Calculated properties

## monoclinic Ca2Ti5O12 [C2/m, monoclinic]
r²SCAN results
cell volume per atom: 12.6 Å³ per atom

## monoclinic HgMn3O6 [C2/m, monoclinic]
r²SCAN+U results
cell volume per atom: 12.1 Å³ per atom

## orthorhombic Ce2Ni2Zn [Immm, orthorhombic]
r²SCAN results
crystal density: 8.24 g/cc
energy relative to competing phases: 71 meV atom⁻¹
cohesive energy (E_coh): 4.06 eV/atom
DOS(EF): 1.27 per eV per atom

## orthorhombic Sr2Ni2GeN [Immm, orthorhombic]
r²SCAN results
remark: the magnetic order is undecided
max. atomic moment: 0.35 Bohr magnetons
spontaneous magnetization: 0.11 T
absolute spin polarisation at the Fermi level: 47 %
energy gain of the FM state over the most stable alternative spin configuration: 2 meV per magnetic atom

## monoclinic SrMnTc2O6 [Pc, monoclinic]
r²SCAN+U results
max. atomic moment: 4.22 Bohr magnetons
spontaneous magnetization: 0.00 T
energy gain of the FM state over the most stable alternative spin configuration: -197.4 meV per magnetic atom

## monoclinic Sr2NbMoO6 [P21/c, monoclinic]
r²SCAN+U results
magnetic moment per atom: 0.00 μB/atom

## orthorhombic BeMnCl4 [Cmcm, orthorhombic], double counting: following, kelvin: 600
PBEsol+DMFT at 600 K results
relative DMFT spectral weight of the magnetic ions at the poorer gap edge (taken as 0 for no gap or a gap set by a wide band): 48 %
DMFT average long-lived local moment per Mn atom: 4.9 Bohr magnetons

## Mn3Ru3BAs2 [P-62m]
r²SCAN results
formation enthalpy: -0.14 eV/atom

## Mg5PbBi2 [R3m]
r²SCAN results
magnetic moment per atom: 0.00 μB/atom

## orthorhombic CsInI2 [Pmma, orthorhombic]
r²SCAN+rVV10 results
cell volume per atom: 42.1 Å³ per atom

## CsNa5P2 [P3m1]
HSE results
Eg^HSE06: 0.56 eV

## layered perovskite potassium tetrafluorozincate
r²SCAN0 results
magnetic moment per atom: 0.00 μB/atom

## tetragonal RaMn2ThO6 [P4/mmm, tetragonal]
r²SCAN results
formation enthalpy: -2.85 eV/atom

## orthorhombic EuRe2B6 [Immm, orthorhombic]
r²SCAN results
max. atomic moment: 6.56 Bohr magnetons
spontaneous magnetization: 0.81 T
absolute spin polarisation at the Fermi level: 33 %
energy gain of the FM state over the most stable alternative spin configuration: 5 meV per magnetic atom

## triclinic Rb5AuSn4 [P-1, triclinic]
HSE results
theoretical band gap Eg: 0.96 eV

## orthorhombic magnesium sulfate [Cmcm, orthorhombic]
an optimally tuned hybrid (PBE-based) results
theoretical direct–fundamental bandgap difference (optimally tuned hybrid functional): 0.05 eV
tuned short-range Fock exchange fraction α: 37.9 %
WF spread Ω for the orbital used to tune the hybrid: 1.50 Å²

## orthorhombic MgAgGa [Pnma, orthorhombic]
r²SCAN results
crystal density: 6.20 g/cc
energy relative to competing phases: 18 meV atom⁻¹
cohesive energy (E_coh): 2.61 eV/atom
DOS(EF): 0.24 per eV per atom

## tetragonal chromium(II) fluoride [I41/a, tetragonal]
r²SCAN+U+rVV10 results
cell volume per atom: 13.2 Å³ per atom
expt.: CrF2 (P21/c): volume 12.96 Å³/atom (diffraction)

## rhombohedral Li3YCrN3 [R-3, rhombohedral]
r²SCAN results
cell volume per atom: 10.6 Å³ per atom

## NiPt5Cu [Amm2]
r²SCAN results
magnetic moment per atom: 0.19 μB/atom

## tetragonal BaSr2PbF8 [I4/mmm, tetragonal]
r²SCAN0 results
theoretical band gap Eg: 7.76 eV

## tetragonal Y3C4S [I4/mmm, tetragonal]
r²SCAN results
G: 36 GPa
Young's modulus of elasticity: 96 GPa

## triclinic BeMnAl2O6 [P-1, triclinic]
r²SCAN+U results
theoretical smallest direct gap: 2.30 eV

## monoclinic Li3Mg2IrO6 [C2/m, monoclinic]
r²SCAN results
theoretical smallest direct gap: 0.28 eV